Simulation summary

With LDA, we obtain for La substituting for Sr in Li2Sr in Fd-3m (1 in 16) a density of states within about 0.4 eV of the Fermi level of 0.843 states/eV per atom.

With SCAN, we obtain for a Hf atom occupying a La lattice site in LaB6 (lanthanum boride) in Pm-3m (substituted fraction x = 1/4) a density of states within about 0.4 eV of the Fermi level of 0.131 states/eV per atom.

Calculations on the (10-10) surface of wurtzite ZnO in P63mc (11.4 Å film) with PW91 yield an ionization potential of 5.95 eV. As measured, it has an ionisation energy of 7.82 eV ((10-10) face).

Calculations on the (100) surface of intermetallic TaV in Cmmm (thickness t = 9.7 Å) with PET-OMAD-S (machine-learned potential) yield a surface energy of 2.65 J/m².